Computed values

DFT-r2SCAN run on CaPdBN [P4/nmm, #129] finished: bulk modulus B_0 = 128 GPa
DFT-r2SCAN run on Y2Tc3Os [R-3m, #166] finished: volumetric mass density = 10.05 g/cm^3, cohesive energy = 6.05 eV atom⁻¹, D(E_F) = 0.906 per eV per atom
r²SCAN linear response, Monte Carlo run on Rb3Pd2PtF9 [P-3m1] finished: Néel point calculated by the linear-response method = 796 K
r²SCAN+U run on SrCoF4 [I41/a] finished: formation energy = -3.27 eV atom⁻¹
DFT-HSE06 run on Lu4O5I2 [P-4m2, #115] finished: calculated bandgap energy = 2.51 eV
DFT-r2SCAN run on Ge3VO7(OH) [Pm, #6] finished: max. atomic moment = 1.46 μB, magnetisation μ_0M = 0.00 T, energy change from FM to the most stable non-FM ordering = -8 meV per magnetic atom
r²SCAN+rVV10 run on Eu3In2P4 [Pnnm, #58] finished: volume = 24.8 Å³ per atom [experiment: volume = 25.59 Å³/atom (90 K, diffraction)]
DFT-PBE run on LaNi2Zn [Pnma, #62] finished: bulk modulus B_0 = 78 GPa
r²SCAN+U run on iron monoxide [P2_1/c, #14] finished: spin polarisation of the current along its most favourable direction = 0.0 %, largest altermagnetic band splitting = 0.00 eV, mean altermagnetic band splitting = 0.000 eV, stabilization energy of the best altermagnetic state over the best non-altermagnetic state = -2.5 meV per magnetic atom
r²SCAN+U run on Zn4MnO5 [P3m1] finished: net spin moment = 0.00 μB/atom
PBE+U run on A-site-ordered perovskite Cu3Mn4ThO12 finished: net spin moment = 0.55 μB/atom [experiment: saturation moment per atom = 0.645 μB (distorted perovskite, NaMn7O12 type, 4.2 K, magnetisation isotherms)]
DFT-r2SCAN run on dimagnesium titanate [Imma, #74] finished: formation energy = -3.14 eV atom⁻¹ [experiment: Mg2TiO4 (Fd-3m): formation enthalpy = -2164 kJ/mol (298 K)]